At the LDA level, ZrMoSe4 (P-6m2) shows a calculated band gap of 0.00 eV.

According to PBEsol, Ti2RuMoC4 (#10) has an elastic Debye temperature of 789.2 K.

According to MACE-MPA-0 (machine-learned potential), ScPt2Cd (I-4m2) has a bulk modulus of 141 GPa.

According to SCAN, BaCuSi2 (#166) (remark: doubtful: it includes the strain energy of another functional's geometry) has an energy of formation of -0.26 eV/atom.

According to r²SCAN+D3(BJ), CdGeN2 (I-42d) has a calculated smallest direct gap of 1.276 eV.

According to HSE06, Mg4Mn4Sn3Ge (#107) has a calculated band gap of 0.00 eV.

According to PBEsol, thallous hexafluorophosphate (#166) (remark: without LO-TO splitting) has a top optical phonon of 781 cm-1.

According to AM05, MoNi4 (#166) (remark: doubtful: it includes the strain energy of another functional's geometry) has an energy of formation of 0.13 eV/atom.

At the GFN1-xTB (tight binding) level, CV2 (#164) (+1% uniaxial strain along [0001]) shows an energy relative to the unstrained cell of 0.969 meV/atom and a uniaxial stress, positive in tension of 1.833 GPa.

At the r2SCAN level, HfZrW4 (F-43m) shows a density of states within about 0.2 eV of the Fermi level of 0.384 states/eV per atom, a Drude plasma energy (mean over directions) of 4.599 eV and a resistivity times mean free path, ρλ (mean over directions) of 15.95 10⁻¹⁶ Ω m².

At the PBEsol level, MgBeZn4Se2Te4 (Cm) shows a longitudinal speed of sound in a polycrystal of 4.026 km/s, a transverse speed of sound in a polycrystal of 2.155 km/s and an elastic Debye temperature of 243.2 K.

At the r2SCAN level, MoPt2-type WPt2 (-0.75% uniaxial strain along [100]) shows a volume of 15.1 Å³/atom.

At the r2SCAN level, Ga2AsTe (#166) (remark: without LO-TO splitting) shows a top optical phonon of 179 cm-1.

According to SCAN+rVV10, Ga2At3 (I41/amd) has a volume of 35.9 Å³/atom.

According to PET-OMat-S (machine-learned potential), Ba2LiMgAu4Zn4 (#12) has a bulk modulus of 51 GPa.

At the DSH level, Cs2TaOCl5 (I4mm) shows a calculated smallest direct gap of 6.284 eV.

At the PET-OMAD-S (machine-learned potential) level, CdGa4Sb4Se (R3m) shows a volume of 28.5 Å³/atom.

At the MS-PBEl level, Cu6Ge2S (P-62m) (on the lattice of Pd6Ge2S) shows a density of states within about 0.2 eV of the Fermi level of 0.349 states/eV per atom.

At the PBEsol level, MgAgAl4 (#12) (+2.4% biaxial strain in the (001) plane) shows a volume of 17.3 Å³/atom.

According to PET-OMAD-S (machine-learned potential), Ti4CP2N (P-3m1) has a shear modulus (Hill average) of 127.3 GPa, a Young's modulus (Hill average) of 313.2 GPa, an elastic constant C11 of 306.6 GPa, an elastic constant C12 of 113.6 GPa, an elastic constant C13 of 135.5 GPa and an elastic constant C33 of 368.2 GPa.

According to r2SCAN, YNiMnZn (R3m) has an energy of formation of -0.22 eV/atom.

At the LDA level, Al2Rh (#47) (on the lattice of Al2Cu) shows a density of states within about 0.2 eV of the Fermi level of 0.334 states/eV per atom.

At the evGW0@r²SCAN level, WSSe (#164) (-2.4% biaxial strain in the (0001) plane) shows a calculated band gap of 1.44 eV. When WSSe (P3m1) is measured, the optical gap is 1.84 eV (film, 1 layer, photoluminescence band centre).

According to r2SCAN, Al4As3Sb (Pmm2) (at 3 GPa) has a longest distance from Sb to its first shell of neighbours of 2.607 Å and a change in volume of -3.865 %.

According to PET-OMat-S (machine-learned potential), Mo2Cr3Fe (R-3m) (-1.5% uniaxial strain along [11-20]) has an energy relative to the unstrained cell of 1.966 meV/atom and a uniaxial stress, positive in tension of -3.358 GPa.

According to r²SCAN+D4, Rb2SeCl4IBr (#107) has a mean electron mass of 0.46 m_e.

At the PBEsol level, TlCdBiCl6 (#149) shows a volume of 31.4 Å³/atom.

At the PBEsol level, SrBi2O6 (P-31m) (at 6 GPa) shows a volume of 14.8 Å³/atom. As measured, SrBi2O6 (P-31m) at ambient pressure has a volume of 15.77 Å³/atom (diffraction).

At the N12 level, barium fluosilicate (#225) shows a mean electronic relative permittivity of 1.744, a long-wavelength refractive index (mean over directions) of 1.321 and a birefringence (extraordinary less ordinary index) of 0.000.

At the MACE-MPA-0 (machine-learned potential) level, Y4BiAsO4 (#65) (remark: doubtful: the cell and its end members may not have kept one structure) shows an energy of mixing from Y2BiO2 and Y2AsO2 in the I4/mmm structure of 16.57 meV/atom.

According to PBEsol, TlHBr (#71) (remark: doubtful) has a hole mass (harmonic mean over directions) of 0.529 m_e.

According to PBEsol, KCaI2Br (P1) (+3% biaxial strain in the (001) plane) has an energy relative to the unstrained cell of 5.412 meV/atom and a mean in-plane stress, positive in tension of 0.708 GPa.